First-principles data

Task: estimate the B3LYP result for LiYbW2O8 in P2/c.
Answer: spin moment of Yb 0.98 μB

Task: estimate the r2SCAN+rVV10 result for orthorhombic Ba2BiFeS5 in Pnma.
Answer: formation energy -1.45 eV/atom

Q: What does DFT-PBEsol give for aluminum arsenide (AlAs) (on the r2SCAN structure) (remark: on the structure from r²SCAN)?
A: The electronic permittivity is 9.53.
Experiment gives it an electronic permittivity of 8.16 (300 K).

Task: estimate the RPBE result for cotunnite-type stannous chloride (remark: it relaxed far from the starting structure).
Answer: computed least direct gap 3.16 eV
In experiments on SnCl2 (Pnma), the band gap is 3.9 eV (300 K, diffuse reflectance).

Task: estimate the RPBE result for corundum-type titanium(III) oxide.
Answer: formation energy -2.69 eV/atom
As measured, it has a formation enthalpy of -1520 kJ/mol (298 K).

Task: estimate the rVV10 result for trigonal Mn2ZnAs2 in P-3m1.
Answer: lattice constant a 3.896 Å and lattice constant c 6.951 Å
Experiment gives it a = 4.099, c = 6.572 Å (diffraction).

Task: estimate the PET-OMat (a learned potential that was trained on PBE), at its own relaxed structure and not DFT's result for B2 TmAu.
Answer: formation energy -0.91 eV/atom

Task: estimate the PBE0 result for rutile germanium dioxide.
Answer: isotropic shear modulus 151 GPa, isotropic Young's modulus 379 GPa, isotropic Poisson's ratio 0.253, elastic constant C11 333 GPa, elastic constant C12 182 GPa and elastic constant C13 185 GPa
Experiment gives it a shear modulus of 150 GPa (tetragonal, isotropic average), a Young's modulus of 378 GPa (tetragonal, isotropic average), a Poisson's ratio of 0.26 (tetragonal, isotropic average), a C11 of 337.2 GPa (rutile structure, 298 K), a C12 of 188.2 GPa (single crystal, ultrasonics) and a C13 of 187.4 GPa (rutile structure, 298 K).